Simulation summary

r2SCAN meta-GGA predicts that HfPtSi (#62) has a unit-cell edge length a of 6.564 Å, a b lattice parameter of 3.887 Å, a unit-cell parameter c of 7.525 Å, a D_calc of 13.89 g cm⁻³, an average nearest-neighbor distance of 2.557 Å and an average nearest-neighbor distance around Hf (CN = 15) of 3.035 Å. When it is measured, a = 6.549, b = 3.883, c = 7.506 Å (powder XRD, on the paper's own axes).
HSE06 hybrid DFT gives Te substituting for vanadium (Te_V) in Ca3V2O8 (#12) (on 1 of 8 sublattice sites) a unit-cell edge length a of 9.886 Å, a b lattice parameter of 5.583 Å, a unit-cell parameter c of 6.874 Å, an avg. dopant–NN distance (4 neighbors) of 1.901 Å and a change in average atomic volume of 0.226 %.
r2SCAN+D3(BJ) predicts that P substituting for Te (P_Te) (site 1 of 4) in ordered In0.875Ga0.125Te0.5Se0.5 (#6) (on 1 of 8 sublattice sites) has a unit-cell edge length a of 7.172 Å, a b lattice parameter of 4.147 Å, a unit-cell parameter c of 16.88 Å, an avg. dopant–NN distance (3 neighbors) of 2.501 Å and a change in average atomic volume of -2.476 %.
r2SCAN meta-GGA gives Ga2B3P5 (#44) a unit-cell edge length a of 3.437 Å, a b lattice parameter of 17.56 Å and a unit-cell parameter c of 4.876 Å.
r2SCAN meta-GGA gives SrHf3As4 (#194) a unit-cell edge length a of 3.908 Å and a unit-cell parameter c of 26.54 Å.
r2SCAN meta-GGA predicts that HfTi2C3 (I4/mmm) has a unit-cell edge length a of 3.152 Å and a unit-cell parameter c of 13.29 Å.
r2SCAN meta-GGA gives Ag substituting for Au (Ag_Au) in BaAu2Ga2 (#139) (on 1 of 10 sublattice sites) a unit-cell edge length a of 4.570 Å, a unit-cell parameter c of 11.14 Å, an avg. dopant–NN distance (5 neighbors) of 2.702 Å and a change in average atomic volume of 0.242 %.
r2SCAN meta-GGA gives Mg substituting for Ti in L12 TiAl3 (Pm-3m) (1 in 8) a unit-cell edge length a of 3.972 Å, an avg. dopant–NN distance (12 neighbors) of 2.833 Å and a change in average atomic volume of 1.204 %.
r2SCAN meta-GGA gives HfTaVC2 (#160) a unit-cell edge length a of 3.129 Å, a unit-cell parameter c of 22.09 Å, a D_calc of 11.55 g cm⁻³, an average nearest-neighbor distance of 2.159 Å and a shortest interatomic distance d_min of 2.140 Å.
HSE06 hybrid DFT predicts that Si substituting for Sn (Si_Sn) in Cu2ZnSnS4 (#82) (12.5% Si doping) has a unit-cell edge length a of 5.437 Å, a unit-cell parameter c of 10.82 Å, an avg. dopant–NN distance (4 neighbors) of 2.161 Å and a change in average atomic volume of -1.125 %.
r2SCAN+D3(BJ) gives C substituting for Se (C_Se) in 2H-TaSe2 (on 1 of 16 sublattice sites) a unit-cell edge length a of 3.446 Å, a unit-cell parameter c of 12.96 Å, an avg. dopant–NN distance (3 neighbors) of 2.077 Å and a change in average atomic volume of -0.071 %.
r2SCAN meta-GGA predicts that Mn substituting for Ni (next to 2 Ag, 4 Cu, 4 Ni and 2 Sn) in Ni8AgCu4Sn3 (Pmmm) (1 in 16) has a unit-cell edge length a of 3.844 Å, a b lattice parameter of 6.992 Å, a unit-cell parameter c of 7.689 Å, an avg. dopant–NN distance (12 neighbors) of 2.662 Å and a change in average atomic volume of 1.246 %.